crystal & symmetry & case & theory & remark & result & experiment \\
\hline
Ti4NiPt & P4/mmm & 1 + 1 superlattice & GGA-PBEsol & - & D(E) averaged from about 0.4 eV below to about 0.4 eV above EF 0.814 states/eV per atom; Voigt–Reuss–Hill shear modulus 68.79 GPa; Hill-averaged Young's modulus 181.1 GPa; ν (Hill average) 0.316; longitudinal sound speed in the polycrystalline material 5.553 km/s; transverse sound velocity vt of the polycrystalline aggregate 2.880 km/s & - \\
Sr2OTe & P4/nmm & - & HSE & - & volume 27.3 A^3/atom & - \\
TaNbNi3 & P21/m & 2/2 superlattice & GGA-PBEsol & - & volume 13.3 A^3/atom & - \\
IrSnS & P21/c & - & GGA-PBEsol & - & effective mass of electrons 1.66 m₀ & - \\
Cu2SiGeAs2S2 & R3m & 1/1 superlattice & MACE-MPA-0 (machine-learned potential) & - & E_f -0.26 eV atom⁻¹ & - \\
CoNi & P4/mmm & 3/3 superlattice & LDA (VWN) & - & D(E) averaged from about 0.4 eV below to about 0.4 eV above EF 1.310 states/eV per atom; spin polarization near EF -52.69 %; maximum atom-resolved spin moment 1.636 μ_B & CoNi (alloy, Fm-3m): ordered moment 1.8 μB (for Co, neutron diffuse scattering) \\
BaCo3Pb2 & P6/mmm & - & GGA-PBEsol & - & Debye temperature ΘD from the average sound velocity 266.2 K & - \\
La2CuAuIn2Ga4 & Pmm2 & 1/1 superlattice & PET-MAD-S 1.6 (machine-learned potential) & - & incompressibility 81 GPa & - \\
HfPdNiAl & F-43m & - & r²SCAN+rVV10 & - & D(E) averaged from about 0.4 eV below to about 0.4 eV above EF 0.581 states/eV per atom & - \\
SrCaTi2O6 & P4/mmm & 1/1 superlattice & HSE & - & density ρ 4.569 g/cm^3; nearest-neighbor distance averaged over all atoms 2.088 Å; a 3.872 Å; c lattice constant 7.741 Å; average bond length from Sr to its 12 closest atoms 2.758 Å; average bond length from Ca to its 12 closest atoms 2.718 Å & - \\
HfPd3 & Pm-3m & - & LDA & - & computed energy gap 0.00 eV & - \\
Ba2ZrTiO6 & P4/mmm & 1/1 superlattice & GGA-PBEsol & - & density ρ 6.214 g/cm^3; nearest-neighbor distance averaged over all atoms 2.169 Å; a 4.096 Å; c lattice constant 8.121 Å; average bond length from Ti to its 6 closest atoms 2.010 Å; average bond length from Zr to its 6 closest atoms 2.074 Å & - \\
Hg2OTe & I-42d & - & SevenNet-l3i5 (machine-learned potential) & doubtful: it relaxed to a cell whose proportions differ from the given one's by over 8% & E_f -0.13 eV atom⁻¹ & - \\
CsRbCd2Sb2 & P4mm & - & PET-OMAD-S (machine-learned potential) & - & E_f -0.40 eV atom⁻¹ & - \\
ordered Hf0.5Zr0.5B2 & P6/mmm & 2/2 superlattice & HSE & - & volume 10.0 A^3/atom & - \\
Ba4Hg3Ga & Pmm2 & - & r²SCAN+D3(BJ)-ATM & - & E_f -0.51 eV atom⁻¹ & - \\